First-principles data

When Na₂ZnGeCl₆ (R3) is calculated with PBEsol, the static k value is 8.
When Ru₃Al₅ (P2/m) is calculated with PET-MAD-S 1.6 (machine-learned potential), the arithmetic mean of the Voigt and Reuss shear moduli is 53.69 GPa, the Young's modulus E in the Hill approximation is 141.2 GPa, the Poisson's ratio (Voigt–Reuss–Hill average) is 0.315, the isotropic aggregate V_P is 5.788 km/s, the polycrystalline shear wave velocity is 3.010 km/s and the Debye temperature from elastic constants is 403.6 K.
We ran PBEsol on AgZn2GaTe4 (I-42m) and found that its Debye temperature from elastic constants is 205.6 K.
We ran r²SCAN+D3(BJ)-ATM+SOC on FrAgCuPo₂ (I4̄m2) and found that its formation energy per atom is -0.3 eV atom⁻¹.
We ran PBEsol on Sn₄O₂F₂IBr (Cmm2) and found that its mean electronic dielectric constant ε_∞ is 6.967 and its n_∞ (orientational average) is 2.639.
We ran r²SCAN+D4 on orthorhombic Sb₂Se₃ (-3% biaxial strain in the (010) plane) and found that its calculated E_gap is 1.0 eV. As measured, unstrained Sb2Se3 (orthorhombic, Pnma) has a band gap of 1.2 eV.
We ran M06-SX on CsRbLi₂Se₂ (P4mm) (on the lattice of CsKLi2Se2) and found that its calculated minimum direct band gap is 3.471 eV.
When SeOF₂ (P1) (at 2 GPa) is calculated with HSE06+D3(BJ), the cell volume per atom is 15 Å3/atom. Measurements on SeOF2 (Pca21) at ambient pressure find a volume of 16.44 Å³/atom (diffraction).
We ran PET-OMAD-S (machine-learned potential) on K₂Li₂SeS (Imma) and found that its polycrystalline shear wave velocity is 2.554 km/s and its Debye temperature from elastic constants is 299.2 K.
When In₄NAs₂Sb (I4̄) is calculated with r2SCAN (remark: without LO-TO splitting), the highest Γ-point phonon frequency is 459 cm-1.
We ran HSE06 on A15 V₃Ir (Pm3̄n) (-1.5% uniaxial strain along [001]) and found that its lowest q = 0 optical phonon frequency ν_opt (minus sign if imaginary) is 149.6 cm-1.
When MgHfCuZn (F4̄3m) is calculated with PBEsol, the bulk modulus K is 106 GPa.
We ran r²SCAN+rVV10 on CdI2-type PtO₂ and found that its cell volume per atom is 11 Å3/atom.
We ran PBEsol on Cd₄SnSiO₈ (P2/m) and found that its bulk modulus K is 159 GPa.
When SrAg3Ga2 (P6/mmm) is calculated with PET-OMAD-S (machine-learned potential), the arithmetic mean of the Voigt and Reuss shear moduli is 27.11 GPa, the Young's modulus E in the Hill approximation is 71.62 GPa, the single-crystal elastic constant C11 is 94.34 GPa, the single-crystal elastic constant C12 is 43.65 GPa, the single-crystal elastic constant C13 is 52.36 GPa and the single-crystal elastic constant C33 is 122.7 GPa.
We ran r2SCAN on LaMgNi2Ga2 (P-3m1) (at 3 GPa) and found that its DOS near E_F (about ±0.2 eV) is 0.556 states/eV per atom.